Simulation summary

With rVV10, we obtain for GdB6 in Pm-3m a local spin moment on Gd of 6.76 μB. Experiment gives GdB6 (Pm-3m) an ordered moment of 6.9 μB (for Gd, by neutron diffraction).

Calculations on cubic Laves phase GdRh2 with PBE+D3 yield a local spin moment on Gd of 6.99 μB.

With HSE06, we obtain for rock-salt GdAs a local spin moment on Gd of 7.05 μB.

Calculations on scheelite LiGdF4 with r2SCANh yield a local spin moment on Gd of 6.88 μB.

With AM05, we obtain for GdIn3 in Pm-3m a local spin moment on Gd of 6.98 μB.

Calculations on GdPd in Cmcm with HSEsol yield a local spin moment on Gd of 7.11 μB.